DFT results

Pt₄NbSe₈Te₂ (space group P3m1), ε_biax = +1.6% in the (0001) plane
functional: r2SCAN+D3(BJ)
mean atomic volume: 22.5 Å^3/atom

C5H5NO3 (space group P-1)
functional: HISS
theoretical lowest direct band-gap energy E_dir: 5.168 eV

ZnMn₃Ge₂ (space group P6/mmm), using the Mn₃SnGe₂ cell parameters
functional: r²SCAN
remark: doubtful
orbital moment m_orb of the most strongly magnetic element: 0.004 Bohr magnetons

C₂₂H₁₀Cl₄N₂ (space group P1̄), at a pressure of 1.5 GPa
functional: BEEF-vdW
mean atomic volume: 12.1 Å^3/atom
lab value: C22H10Cl4N2 (P-1) at ambient pressure: volume = 12.57 Å³/atom (174 K, diffraction)

Au₆PdMg (space group I4/mmm)
functional: EAM (force field)
lowest zone-center optical phonon frequency (negative if imaginary): 56.82 1/cm

FeZnGe2O6 (space group R3)
functional: PET-OMat-S (machine-learned potential)
mean atomic volume: 10.5 Å^3/atom

TiMnFe4 (space group F-43m), +1.12% shear strain between [001] and [110]
functional: SevenNet-0 (machine-learned potential)
elastic strain energy: 0.318 meV per atom
shearing stress: 0.736 GPa

ScMg₂N (space group R3̄m)
functional: PET-OMat-S (machine-learned potential)
bulk elastic modulus: 60 GPa

Nb₃WSe₈ (space group P6̄m2)
functional: r2SCAN+D3(BJ)
electronic density of states near the Fermi level (within about 0.4 eV): 0.562 states/eV per atom

Ni5InP (space group P4/mmm)
functional: HSE12s+SOC
mean atomic volume: 12.0 Å^3/atom

BiInSb₂S₃Te₃ (space group Pm)
functional: mTASK
589 nm reflectivity: 44.26 %
index of refraction at 589 nm: 4.612
k at 589 nm: 1.266
index of refraction at 193 nm: 0.895
k at 193 nm: 1.655

PtZrSi (space group Pnma), +1% [001] uniaxial strain
functional: r²SCAN
elastic strain energy: 1.493 meV per atom
tension-positive uniaxial stress: 2.857 GPa